* Na2MgZrSe4 (P2/m), +0.5% biaxial strain in the (010) plane: r2SCAN (remark: doubtful) low-frequency dielectric constant 28
* ordered AuScSe0.5S1.5 (Cm): PBEsol (remark: doubtful) low-frequency dielectric constant 12
* WCaBa2O6 (C2/m): r2SCAN low-frequency dielectric constant 26
* t-ZrO2, +1.5% shear, axes [100] and [001]: r2SCAN low-frequency dielectric constant 54; vs lab value: unstrained ZrO2 (tetragonal, P42/nmc): static permittivity 26 (ceramic, 298 K, at 100 kHz)
* ZnInGaSe4 (I-4): r2SCAN low-frequency dielectric constant 10
* VYO4 (I41/amd): r2SCAN low-frequency dielectric constant 11; vs lab value: static permittivity 9.9 (polycrystal, microwave dielectric measurement)
* ordered Cd0.8Zn0.2S (R3m): r2SCAN low-frequency dielectric constant 9
* Sc6WO12 (R-3): PBEsol low-frequency dielectric constant 30
* Ca6Se3TeS2 (C2/m): PBEsol low-frequency dielectric constant 13
* Li3InAl2Te6 (I-4): PBEsol low-frequency dielectric constant 9
* ordered Ba0.5Sr0.5CaOS (P3m1): PBEsol low-frequency dielectric constant 10
* CsAg2RhF6 (R-3), +0.8% uniaxial strain along [11-20]: r2SCAN low-frequency dielectric constant 6
* IrNaCs2Cl6 (Fm-3m), uniaxial strain ∥ [110]: +1.6%, transverse dimensions constant: r2SCAN low-frequency dielectric constant 7
* InY2RbS4 (P-6m2), +1% (11-20) biaxial strain: r2SCAN low-frequency dielectric constant 19
* Sr3GeN3 (R-3): PBEsol (remark: doubtful) low-frequency dielectric constant 18
* Ga2Te3 (I41md), -1.5% biaxial strain in the (001) plane: r2SCAN low-frequency dielectric constant 9